Calculated properties

δ-WN, +2% biaxial strain in the (0001) plane by LDA → volume per atom 10.2 Å3/atom; vs measured: unstrained WN (P-6m2): volume 10.23 Å³/atom (diffraction)